Calculated properties

| Crystal | Space group | System | Functional | Result | experiment |
|---|---|---|---|---|---|
| B1 MgO | - | - | GW (G0W0 from r2SCAN) | calculated lowest direct band-gap energy E_dir 7.754 eV | band gap = 7.8 eV (direct) |
| GaAl4N5 | Imm2 | +1% uniaxial strain along [100] | SG4 | calculated lowest direct band-gap energy E_dir 3.020 eV | - |
| BeZn3S4 | Amm2 | - | LDA | calculated lowest direct band-gap energy E_dir 2.425 eV | - |
| ordered Si0.5Sn0.5 | P63mc | - | PBE0@PBE | calculated lowest direct band-gap energy E_dir 1.361 eV | - |
| GaAlInB2N5 | Cm | -0.8% biaxial strain in the (001) plane | DD-r2SCANH | calculated lowest direct band-gap energy E_dir 3.749 eV | - |
| K2NiF4-type Ca2SiO4 | - | biaxially strained by +2% in the (100) plane | rev-vdW-DF2 | calculated lowest direct band-gap energy E_dir 5.066 eV | - |
| ordered Si0.5Ge0.1Sn0.4 | I-4m2 | at 4 GPa | SCAN | calculated lowest direct band-gap energy E_dir 0.437 eV | - |
| SrThBr6 | R-3 | - | SG4 | calculated lowest direct band-gap energy E_dir 4.209 eV | - |
| ScIn2AlN4 | R-3m | at 8 GPa | LAK | calculated lowest direct band-gap energy E_dir 2.859 eV | - |
| B3NP2 | Imm2 | +3.6% [001] uniaxial strain | DD-RSH-CAM | calculated lowest direct band-gap energy E_dir 2.045 eV | - |
| ordered In0.2Ga0.8N | R3m | - | r²SCAN | calculated lowest direct band-gap energy E_dir 1.015 eV | In0.2Ga0.8N (alloy, P63mc): band gap = 2.66 eV (film, 45 nm, band-edge photoluminescence peak) |
| Na2ZrO3 | Cmmm | - | HSE12 | calculated lowest direct band-gap energy E_dir 5.758 eV | - |
| Zn2Al2Se5 | P-3m1 | - | LDA | calculated lowest direct band-gap energy E_dir 0.491 eV | - |
| Sr2HgO3 | I4/mmm | - | r2SCANh | calculated lowest direct band-gap energy E_dir 2.210 eV | - |
| Ba6Se3TeS2 | C2/m | biaxially strained by -2% in the (001) plane | B3LYP | calculated lowest direct band-gap energy E_dir 3.035 eV | - |
| Ag2InGaSe4 | I-4 | - | revTPSS | calculated lowest direct band-gap energy E_dir 0.347 eV | AgGa0.5In0.5Se2 (alloy, I-42d): band gap = 1.4 eV (optical transmission edge) |
| Ti2Ge5C7 | R3m | +2.4% biaxial strain in the (0001) plane, other dimensions held | r²SCAN | calculated lowest direct band-gap energy E_dir 1.839 eV | - |
| MgZnCd2Te4 | Cm | biaxially strained by -1.5% in the (010) plane | GW (G0W0 from r2SCAN) | calculated lowest direct band-gap energy E_dir 2.228 eV | - |
| Sc3In2Al2N7 | R-3m | biaxially strained by -2% in the (0001) plane | PBE0 | calculated lowest direct band-gap energy E_dir 2.888 eV; strain energy E_s 14.90 meV atom⁻¹; mean in-plane stress σ_∥ (positive = tensile) -11.48 GPa | - |
| ilmenite NaNbO3 | - | - | HSE06 | calculated lowest direct band-gap energy E_dir 5.669 eV | NaNbO3 (Pbcm): smallest direct gap = 4.45 eV (295 K, spectroscopic ellipsometry) |
| Sc3In2GaN6 | Amm2 | - | HSE06 | calculated lowest direct band-gap energy E_dir 2.112 eV | - |
| Sr2Nb2O7 | C2/m | - | HSE06 | calculated lowest direct band-gap energy E_dir 5.821 eV | Sr2Nb2O7 (layered perovskite, Cmc21): band gap = 3.9 eV |
| Rb2SiH6 | Fm-3m | - | HSE06 | calculated lowest direct band-gap energy E_dir 3.555 eV | - |
| 3R-MoSe2 | - | - | M11 | calculated lowest direct band-gap energy E_dir 6.012 eV | MoSe2 (P63/mmc): smallest direct gap = 1.54 eV (spectroscopic ellipsometry) |
| Al2B4N5P | R3 | - | HSE06 | calculated lowest direct band-gap energy E_dir 4.795 eV | - |
| AgIF6 | Fm-3m | - | SCAN0 | calculated lowest direct band-gap energy E_dir 4.945 eV | - |
| Cs2CdS2 | Ibam | biaxially strained by -1.6% in the (010) plane | r²SCAN | calculated lowest direct band-gap energy E_dir 2.986 eV | - |
| SrLaPSe | R3m | +1.6% biaxial strain in the (0001) plane, other dimensions held | HSE06 | calculated lowest direct band-gap energy E_dir 1.998 eV | - |
| KLaBaF6 | P-6 | cell parameters taken from KLaPbF6 | HSE06 | calculated lowest direct band-gap energy E_dir 9.214 eV | - |
| K2ScSbTe3S | Pm | -2.4% [001] uniaxial strain | HSEsol | calculated lowest direct band-gap energy E_dir 1.987 eV | - |
| GeC | P42/mnm | - | GFN1-xTB (tight binding) | calculated lowest direct band-gap energy E_dir 2.992 eV | - |
| CsIn4I5 | I4/m | - | r2SCAN+rVV10 | calculated lowest direct band-gap energy E_dir 1.958 eV | - |